First-principles data

PBEsol run on TiSO5 [#62], -1.6% isotropic strain within the (001) plane (remark: doubtful) finished: m_e* = 1.03 m₀
PBEsol run on FePt3Si4 [R3] finished: mean atomic volume = 13 A^3/atom
EAM (force field) run on Co3NiPt4 [#229] finished: B_0 = 227 GPa
HSE06@PBE run on GeF2 [#19], -0.5% isotropic strain within the (100) plane finished: calculated lowest direct bandgap = 5.598 eV
PBEsol run on GaP [#166], +1.5% (0001) biaxial strain, out-of-plane dimension fixed (remark: without LO-TO splitting) finished: maximum zone-center phonon frequency (no LO-TO splitting) = 449 cm-1; vs measured: unstrained GaP (zinc blende, F-43m): highest zone-centre phonon 367.3 cm⁻¹ (300 K, Raman scattering)
PBEsol run on HfZr3N4 [#187], -0.75% isotropic strain within the (0001) plane finished: calculated band gap = 0.0 eV
AM05 run on HfTa [#123] finished: lowest Γ-point phonon frequency excluding acoustic modes (imaginary reported as negative) = 67.16 cm-1
LDA run on In2SbBi [#99], 3 GPa (remark: doubtful) finished: electronic density of states at the Fermi level N(E_F) = 0.325 states/eV per atom, average v_F = 6.986 10⁵ m/s
PBEsol run on GeSn2 [#164] (remark: doubtful: it includes the strain energy of another functional's geometry) finished: formation energy per atom = 0.1 eV per atom
PBE run on Sn2GeSeTe2 [#156] (remark: without LO-TO splitting) finished: maximum zone-center phonon frequency (no LO-TO splitting) = 155 cm-1
SevenNet-0+D3(BJ) (machine-learned potential) run on Mo2Se3Te [P3m1], -1% uniaxial strain along [11-20] finished: energy difference ΔE with respect to the unstrained lattice = 0.577 meV atom⁻¹, uniaxial stress σ (positive in tension) = -0.872 GPa
PBEsol run on LiNi3Cu3Sn [#38], -0.8% isotropic strain within the (100) plane finished: calculated band gap = 0.0 eV
LAK run on spinel CdRh2O4 finished: calculated lowest direct bandgap = 1.467 eV
PET-MAD-S 1.6 (machine-learned potential) run on Li2AgTaO4 [#187] (remark: without LO-TO splitting) finished: maximum zone-center phonon frequency (no LO-TO splitting) = 730 cm-1
MACE-MPA-0 (machine-learned potential) run on BiO2 [#141] finished: E − E_fluorite = -68.58 meV atom⁻¹
PBEsol run on Fe3Ni6GeSi2 [#164] finished: ρ_calc = 8.134 g/cm3, mean nearest-neighbour distance = 2.389 Å, cell length a = 3.962 Å, c = 9.741 Å, d_avg (Ni site to first-shell neighbours) = 2.556 Å
PBEsol run on willemite-II Si3N4, +1.5% uniaxial deformation along [111], cell otherwise fixed (remark: doubtful: the k-points may have missed a band edge, or a crossing of bands) finished: m_e* = 0.70 m₀; vs measured: Si3N4 (amorphous): electron mass 0.5 m_e (film, approximate value)
PBEsol run on Co3Ir [#123], with the lattice vectors of Co3Cu finished: mean nearest-neighbour distance = 2.416 Å, average distance from the Ir site to its 12 nearest neighbors = 2.516 Å
PBE run on GeSi3O8 [Cmmm], -0.75% uniaxial strain along [010] finished: hole effective mass (harmonic mean over directions) = 1.276 m₀, energy difference ΔE with respect to the unstrained lattice = 0.824 meV atom⁻¹, uniaxial stress σ (positive in tension) = -3.658 GPa
PBE run on GaAlN2 [#156], uniaxial [1-100] strain of +2.4% finished: energy difference ΔE with respect to the unstrained lattice = 5.836 meV atom⁻¹, uniaxial stress σ (positive in tension) = 7.096 GPa
MACE-MPA-0 (machine-learned potential) run on Pt3Ni4Ge3Si [P3m1], +0.8% biaxial strain in the (0001) plane finished: energy difference ΔE with respect to the unstrained lattice = 0.549 meV atom⁻¹, avg. in-plane stress (+ = tension) = 0.780 GPa
Stillinger-Weber (force field) run on wurtzite CdTe [#186], wurtzite starting geometry finished: B_0 = 28 GPa; vs measured: CdTe (cubic ZnS type, F-43m): bulk modulus 42 GPa (mean cation polyhedral modulus, equals crystal's by symmetry)
PET-OMAD-S (machine-learned potential) run on NaCl-type RbBr, uniaxial [001] strain of -1% finished: mean atomic volume = 40 A^3/atom; vs measured: unstrained RbBr (Fm-3m): volume 40.65 Å³/atom (diffraction)
PBEsol run on K2O6BrCl [#160], +3.6% uniaxial deformation along [1-100], cell otherwise fixed finished: calculated band gap = 4.4 eV